r2SCANh gives Bi3ScTa12O36 (space group Pm, no. 6) a cell volume per atom of 13 Å³ per atom. r²SCAN predicts that Ag3Ta4S8 (space group P63mc, no. 186) has a cell volume per atom of 19 Å³ per atom. HSEsol gives Hg4BeSe5 (space group I-4) a cell volume per atom of 25 Å³ per atom. r²SCAN gives Na4RuP4H2 (space group P4/mnc, no. 128) a cell volume per atom of 17 Å³ per atom. B3LYP gives Sn12Ge12O47S (space group Amm2, no. 38) a cell volume per atom of 11 Å³ per atom. r²SCAN gives W13InAs2 (space group P4/mmm, no. 123) a cell volume per atom of 17 Å³ per atom. Measurements on TiO (Fm-3m) find a volume of 9.89 Å³/atom (diffraction). r2SCAN+U predicts that ε-titanium monoxide has a cell volume per atom of 10 Å³ per atom. r2SCAN+U gives ScIrMo6O16 (space group Immm, no. 71) a cell volume per atom of 11 Å³ per atom. r2SCANh gives Ba23AgW7TcO48 (space group R3, no. 146) a cell volume per atom of 16 Å³ per atom. r²SCAN gives IrPt3Si2 (space group Pmn21, no. 31) a cell volume per atom of 15 Å³ per atom. r2SCAN+rVV10 predicts that MgCd2P2 (space group P-3m1, no. 164) has a cell volume per atom of 20 Å³ per atom. r²SCAN gives Cs3Ni2Se4 (space group P21/m, no. 11) a cell volume per atom of 34 Å³ per atom. r²SCAN gives CsBiO3 (space group R-3, no. 148) a cell volume per atom of 20 Å³ per atom. r²SCAN gives CuP3 (space group I-42d, no. 122) a cell volume per atom of 17 Å³ per atom. r²SCAN gives TlBa3F9 (space group R-3m, no. 166) a cell volume per atom of 18 Å³ per atom. r2SCAN+rVV10 gives KGa2Ge (space group P4/nmm, no. 129) a cell volume per atom of 23 Å³ per atom.